Simulation summary

Formula  Space group  Case  Functional  Remark  Result  observed
CsCl-type ScPd  -  -  LDA  -  volume 17 Å³/atom  volume 17.69 Å³/atom (diffraction)
rhombohedral Si2Se3  R-3m, rhombohedral  keeping the Ge2Se3 lattice  r2SCAN+rVV10  -  density of states within about 0.2 eV of the Fermi level 0.252 states/eV per atom  -
cubic Be3HgTe4  P-43m, cubic  +3% (110) biaxial strain, out-of-plane dimension fixed  MGGAC  -  theoretical smallest direct gap 1.820 eV  -
tetragonal Li2LaAlO4  I-42m, tetragonal  +2.4% (110) biaxial strain, out-of-plane dimension fixed  HSE06+BSE  doubtful  binding energy of the lowest direct exciton 0.986 eV; energy of the lowest bright exciton 5.642 eV; refractive index at 589 nm with excitons 1.963  -
hexagonal HfWRuC  P-6m2, hexagonal  keeping the TiWRuC lattice  SCAN  -  theoretical band gap 0.0 eV  -
CaAsN  P21/m  -  r²SCAN  -  bulk modulus 67 GPa  -
Heusler MnNi2Al  -  -  vdW-DF-C09  -  density of states within about 0.2 eV of the Fermi level 0.678 states/eV per atom; mean Fermi velocity 4.185 10⁵ m/s; spin polarisation near the Fermi level -32.14 %; largest spin moment on one atom 3.137 μB  -
InBN2  P-4m2  +3% uniaxial strain along [001]  r²SCAN  -  mean transverse strain -0.897 %  -